DFT results

r²SCAN+U predicts that FeVO4 [P-1] (element: Li) has a capacity on filling it with Li of 151 mAh/g.

r²SCAN gives FeRuP [#189] a formation energy of -0.41 eV per atom.

r²SCAN+rVV10 gives Sc3Zr2Bi3 [#193] a bulk modulus of 86 GPa.

r²SCAN gives Ta2O5 [C2/m] a volume of 13.2 Å³ per atom. As measured, Ta2O5 (Pmmm) has a volume of 12.73 Å³/atom (diffraction).

r²SCAN gives the (112) face of Y2Pt [#62] a surface energy of 1.18 J/m².

r²SCAN predicts that K3Fe6Co18GeP14 [#35] has a bulk modulus of 94 GPa.

r²SCAN gives CuScGaO4 [P2/m] a density of 5.17 g/cm³, an energy above competing phases of 59 meV/atom and a cohesive energy of 5.45 eV/atom.

a Pourbaix diagram (r²SCAN, with tabulated energies of ions and oxides) predicts that Ti2W2AlC3 [#194] (pH: 0) has a driving force to decompose in water at pH 0 and 0 V of 1.58 eV per atom, a share of its atoms other than O and H that dissolve or leave as gas at pH 0 and 0 V of 75 % and a volume of the solids with oxygen that it turns into at pH 0 and 0 V, over its own of 1.1.